compound & space group & functional & remark & result & experimental value \\
\hline
Rh$_2$MgSc & Fm-3m & PBEsol & - & ρ 7.45 g/cm3; density of states at the Fermi level 0.45 per eV per atom & - \\
Hf3AlN & Cmcm & r2SCAN+rVV10 & - & transport spin polarization (negative if minority spins dominate) 0.0 %; rms Fermi velocity 4.65 10⁵ m/s; lowest plasma frequency ω$_p$ along any direction 1.90 eV; ρλ 15.5 10⁻¹⁶ Ω m²; best-axis resistivity scaling figure of merit ρ$_0$ × λ 8.2 10⁻¹⁶ Ω m²; resistivity times electron mean free path along the axis where the product is largest 56.3 10⁻¹⁶ Ω m² & - \\
Pd$_2$OCl$_2$ & I4$_1$/amd & HSE06 & - & theoretical E$_{gap}$ 2.5 eV & - \\
MgAs2O6 & P-31m & r2SCAN & - & magnetization M 0.0 μB per atom & - \\
defect chalcopyrite Ga$_2$ZnTe$_4$ & - & r2SCAN+rVV10 & - & lowest Γ-point optical vibrational wavenumber 61 cm⁻¹; highest zone-centre phonon wavenumber with the longitudinal-optical (LO) correction 226 cm⁻¹ & - \\
Pt$_5$GeP & P4/mmm & r2SCAN, for the best-conducting or the mean polarisation & - & ħω_p of the lowest plasmon (most conductive polarisation or polarisation average) 19.11 eV & - \\
Al$_2$RaS$_4$ & I422 & r2SCAN & - & theoretical E$_{gap}$ 4.2 eV & - \\
Pd2B & Pnnm & r2SCAN+rVV10 & - & transport spin polarization (negative if minority spins dominate) 0.0 %; rms Fermi velocity 8.11 10⁵ m/s; lowest plasma frequency ω$_p$ along any direction 4.19 eV; ρλ 12.1 10⁻¹⁶ Ω m²; best-axis resistivity scaling figure of merit ρ$_0$ × λ 7.8 10⁻¹⁶ Ω m²; resistivity times electron mean free path along the axis where the product is largest 22.7 10⁻¹⁶ Ω m² & - \\
BaGeB$_2$O$_6$ & R-3 & r2SCAN & - & ρ 4.63 g/cm3; energy above the convex hull of competing phases 30 meV atom⁻¹; cohesive energy per atom 6.11 eV/atom & - \\
NpGd$_2$O$_6$ & Immm & r2SCAN & the magnetic order is undecided & magnetization M 1.7 μB per atom & - \\
β-GaO$_2$H & - & HSE06 & - & theoretical smallest direct gap 5.30 eV & GaO2H (α, orthorhombic, Pnma): optical gap = 5.27 eV (direct allowed, sol-gel film on quartz annealed at 300 C, UV-VIS absorption) \\
Ca2RuH6 & Fm-3m & r2SCAN & - & highest hole effective mass in any crystal direction 12.13 m_e; separation ΔE between the top valence band and the next lower band at the hole band edge 0.16 eV; closest approach in energy of the next band to the lowest conduction band in the vicinity of the CBM 1.28 eV; minimum splitting between the top two valence bands near the VBM 0.00 eV; valence-band complexity factor 5.3 & - \\
TiCaN$_2$ & I-42d & r2SCAN & - & average volume per atom 14 Å^3/atom & TiCaN2 (Pmmn): volume = 13.41 Å³/atom (293 K, diffraction) \\
HfCuLiS$_3$ & Cmc2$_1$ & r2SCAN & - & DOS effective mass m$_d$* for holes 1.93 m_e; separation ΔE between the top valence band and the next lower band at the hole band edge 0.21 eV; minimum splitting between the top two valence bands near the VBM 0.08 eV; limited electron DOS mass 1.35 m_e & - \\
BaZn$_3$V$_2$O$_{10}$H$_2$ & R-3m & r2SCAN & - & E$_{form}$ -2.2 eV/atom & - \\
Sr$_2$Sb$_2$O$_2$S$_3$ & C2/m & r2SCAN+rVV10 with independent particles and HSE06's gap, at long wavelengths & - & IPA birefringence Δn(0) in the static limit 1.011; n(0) (IPA) 2.88 & - \\
BaY2MgO5 & Immm & evGW0 from r2SCAN & - & minimum vertical QP gap in eigenvalue-only self-consistent GW with fixed W (evGW0) 5.34 eV & - \\
Zn$_2$SrO$_3$ & Cmc2$_1$ & DD-r2SCANH with spin-orbit coupling & - & energy by which the lowest direct gap exceeds the band gap with the DD-r2SCANH functional 0.00 eV & - \\
NiLa$_3$N & Cmcm & r2SCAN & - & E$_{form}$ -0.7 eV/atom & - \\
Tl$_2$Ba & Imma & r2SCAN & - & ρ 8.80 g/cm3; cohesive energy per atom 2.57 eV/atom; density of states at the Fermi level 0.26 per eV per atom & - \\
Mo$_2$Nb$_3$ & I4/mmm & r2SCAN, for the best-conducting or the mean polarisation & - & ħω_p of the lowest plasmon (most conductive polarisation or polarisation average) 11.03 eV & - \\
LaLiGeS$_4$ & Ama2 & r2SCAN+rVV10 & - & ρ 3.69 g/cm3; energy above the convex hull of competing phases -10 meV atom⁻¹; cohesive energy per atom 4.65 eV/atom & - \\
HgSbS$_3$ & P-1 & r2SCAN+rVV10 & without LO-TO splitting & highest phonon wavenumber at q = 0 (without LO–TO splitting) 492 cm⁻¹ & - \\
AlAc$_3$C & Pm-3m & r2SCAN & - & magnetization M 0.0 μB per atom & - \\
CsBrF & I4/mmm & r2SCAN & - & ion-clamped dielectric constant (r²SCAN) 2.84 & - \\
antifluorite Mg$_2$Si & - & a calculation of effective masses (r2SCAN on HSE06's structure, without spin-orbit coupling) & - & direction-averaged hole mass 0.38 m_e; electron density-of-states effective mass 0.61 m_e; lightest principal electron mass 0.29 m_e; electron effective mass in the heaviest direction 0.29 m_e; interband spacing to the next-higher band at the electron band edge 0.33 eV; DOS effective mass m$_d$* for holes 1.89 m_e & hole mass = 0.87 m_e, electron mass = 0.46 m_e (quoted from Madelung's handbook) \\
Ba$_3$Ge$_2$O$_4$Te$_3$ & R3m & r2SCAN & - & average volume per atom 29 Å^3/atom & - \\
WLiN$_2$H$_2$ & P3m1 & vdW-DF3-opt2 & - & E$_{form}$ -0.6 eV/atom & - \\
Bi$_4$AuRh & P4/mmm & PBEsol & - & electrical resistivity due to phonon scattering at 300 K along the least resistive direction 12.41 μΩ·cm; maximum-to-minimum directional resistivity ratio 1.01; ρ$_{ph}$(77 K) from Ziman's resistivity formula 2.65 μΩ·cm; temperature coefficient of the phonon-limited resistivity at 300 K 0.343 % per K; τ$_{Drude}$(300 K) 14.1 fs; Drude plasma frequency ω$_p$ from PBEsol 5.28 eV & - \\
TeSeO$_4$ & Cmc2$_1$ & G0W0 with spin-orbit coupling & - & theoretical E$_{gap}$ 4.7 eV & - \\
NbTlOBr$_4$ & C2 & vdW-DF-cx & - & ρ 5.59 g/cm3; energy above the convex hull of competing phases -21 meV atom⁻¹ & - \\
Y3Cu3Sb4 & I-43d & r2SCAN & - & average volume per atom 22 Å^3/atom & - \\